Crystal, Symmetry, System, observed, Method, Remark, Result
KAuTl, Pnma, neutral K vacancy, -, DFT-r2SCAN, -, vacancy-induced Δμ_tot 0.00 μ_B
Hf6 Ni1 Sb2, P-62m, -, -, DFT-r2SCAN, -, E_form -0.55 eV/atom
anti-CdCl2-type diyttrium carbide, -, (0001) slab, "Y2C (R-3m): work function 2.9 eV (polycrystal, photoelectron spectroscopy)", r2SCAN+D4, -, electron work function 3.55 eV
Ag2 Hg1 Se1 Si1 Te3, Cm, Si monovacancy, -, the study of a defect in DD-RSH-CAM (with r2SCAN+rVV10's lattice and size correction), -, "DD-RSH-CAM donor transition level below the conduction band minimum 1.04 eV; DD-RSH-CAM acceptor ionisation energy of the defect, measured from the valence band edge 0.93 eV; DD-RSH-CAM energy separation between the deepest defect level and the nearer of the VBM and CBM 0.14 eV"
CdSnSbP, Cc, Ga on Sn's site, -, a hydrogen-like model (on r2SCAN+rVV10's band mass), a hydrogen-like estimate, "trap depth of the deepest defect level, relative to the nearest band edge 0.02 eV; E_A − E_V for Ga 0.02 eV"
Nb2 Ta1 Te6, C2/m, -, -, r2SCAN+D4, -, incompressibility 38 GPa
Hg8 Ru1 Te12 Zn3, P1, -, -, r2SCAN+rVV10, -, incompressibility 46 GPa
Al2 Co1, Fd-3m, -, -, DFT-r2SCAN, -, crystal density 4.79 g/cm^3; E_hull (compound itself excluded from the hull) 45 meV atom⁻¹; atomization energy per atom 4.36 eV/atom; D(E_F) 0.50 per eV per atom
Mo12 O48 Sc7 W1, P1, -, -, DFT-r2SCAN, -, magnetic moment 0.00 Bohr magnetons per atom
Ca2 Si3 Zn1, Fmmm, -, -, DFT-r2SCAN, -, incompressibility 68 GPa
Mo3 W1, Fm-3m, (210) slab, -, DFT (LDA), -, electron work function 4.45 eV
zinc blende gallium(III) arsenide, -, -, "density 5.316 g/cm³ (zincblende, 300 K), cohesive energy 146 kcal/mol (ZnS type, atomization enthalpy at 298 K, thermochemical cycle)", DFT-r2SCAN, -, crystal density 5.28 g/cm^3; E_hull (compound itself excluded from the hull) -454 meV atom⁻¹; atomization energy per atom 3.31 eV/atom
Al1 Hf4 N3, P63/mmc, tantalum dissolved at low concentration, -, DFT-r2SCAN, -, enthalpy of solution of Ta 0.60 eV; solution energy of Ta referenced to its chemical potential at saturation 0.78 eV; relaxation volume of the Ta solute -3.1 Å^3
Bi2 S1 Te2, Pnma, -, -, r2SCAN+rVV10, -, magnetic moment 0.00 Bohr magnetons per atom
CrB-type niobium monoboride, Cmcm, (111) slab, -, DFT-r2SCAN, "on (111), N next to Nb, H to B and Nb", final-state energy for NH3 dissociation onto adjacent sites (r2SCAN) -1.78 eV
N1 O1 Zr6, R32, interstitial Cu, -, DFT-r2SCAN, -, single-atom copper binding energy in the host -1.49 eV; change in cell volume induced by one extra copper atom 15.0 Å^3; change in total magnetization of the cell upon insertion of one Cu atom 0.00 μ_B
zinc-blende GaSb, F-43m, -, -, a fit to the RPA's screening (on r2SCAN's bands), -, inverse range of the dielectric screening 1.16 Å⁻¹
Mo3 Nb4 Ti1, Pmmm, (112) slab, -, DFT-r2SCAN, -, surface energy γ 2.50 J m⁻²
dicyanogen, Pbca, against: Si, -, DD-RSH-CAM, -, calculated DD-RSH-CAM band gap 8.52 eV
cobalt monoboride, Pnma, "(211) slab, no spin", -, DFT-r2SCAN, -, electron work function 5.09 eV
Nd1 Ni1 Ru1, Imma, (011) slab, -, DFT-r2SCAN, "on (011), next to Nd and Ni", final-state energy for H2S dissociation onto adjacent sites (r2SCAN) -3.10 eV
Ge1 Hf1, Cmcm, -, -, DFT-r2SCAN, -, crystal density 11.51 g/cm^3; E_hull (compound itself excluded from the hull) 23 meV atom⁻¹; atomization energy per atom 5.79 eV/atom; D(E_F) 0.30 per eV per atom
Gd8 Lu7 O24 V1, P-1, -, -, DFT-r2SCAN, the magnetic order is undecided, largest site-resolved magnetic moment 6.85 μ_B; magnetisation μ_0M 0.56 T; energetic preference for ferromagnetism over the lowest-lying alternative ordering -5 meV per magnetic atom
O3 Rb2 Sn2, R-3m, -, -, DFT-HSE06, -, calculated electronic band gap 1.66 eV